- AlCuNiMo [Pmmm, #47], -1% biaxial strain in the (001) plane: PBEsol volume 13 Å³/atom
- NbLaSe4 [P-4m2, #115]: PBE density of states within about 0.2 eV of the Fermi level 0.267 states/eV per atom
- HfZrTaNb2N5 [Imm2], +2.4% shear strain between [001] and [100]: r2SCAN mean distance to the nearest neighbour 2.193 Å, shortest distance from N to its first shell of neighbours 2.158 Å, longest distance from N to its first shell of neighbours 2.361 Å
- ScH2F [P4/mmm, #123]: PBEsol mean electron effective mass 0.94 m_e
- ReTiB [Fmmm, #69]: PBE density 11.50 g/cm³, mean distance to the nearest neighbour 2.347 Å, lattice constant a 4.661 Å, lattice constant b 7.636 Å, lattice constant c 7.950 Å, mean distance from the Ti site to its 15 nearest neighbours 2.728 Å
- Zr2SrBaO6 [Amm2, #38], +3% biaxial strain in the (100) plane: LDA calculated smallest direct gap 3.712 eV
- Ga8P3As3Sb2 [Pm, #6], +1.8% shear strain between [001] and [010]: r2SCAN mean distance to the nearest neighbour 2.422 Å, shortest distance from Sb to its first shell of neighbours 2.562 Å, longest distance from Sb to its first shell of neighbours 2.622 Å
- Al4P3As [Amm2, #38], +1.2% uniaxial strain along [010]: PBEsol (remark: doubtful) static dielectric constant 11
- SnZn2GeN4 [Pc, #7], -0.75% uniaxial strain along [001]: PET-MAD-S 1.6 (machine-learned potential) energy relative to the unstrained cell 0.535 meV/atom, uniaxial stress, positive in tension -1.762 GPa
- CdCaAsI [Pmm2, #25]: PBEsol (remark: doubtful) hole mass (harmonic mean over directions) 1.819 m_e
- face-centered cubic elemental lithium, +3% biaxial strain in the (111) plane: PW91 volume 21 Å³/atom; vs lab value: unstrained Li (Fm-3m): volume 21.35 Å³/atom (diffraction)
- NbZr2HfO8 [R-3m, #166]: PBE (remark: doubtful) density of states within about 0.4 eV of the Fermi level 0.318 states/eV per atom
- lead disulfide [I4/mcm, #140], +0.5% biaxial strain in the (100) plane: PBEsol volume 23 Å³/atom
- Ta2LiNaO6 [R3, #146], -1% biaxial strain in the (10-10) plane: SevenNet-l3i5 (machine-learned potential) energy relative to the unstrained cell 1.716 meV/atom, mean in-plane stress, positive in tension -2.391 GPa
- B2 nickel monoaluminide, +3.6% uniaxial strain along [001]: PBEsol (remark: without LO-TO splitting) highest zone-center phonon frequency 302 cm-1
- SnSi5 [Imm2, #44], on the lattice of GeSi5: LDA bulk modulus 115 GPa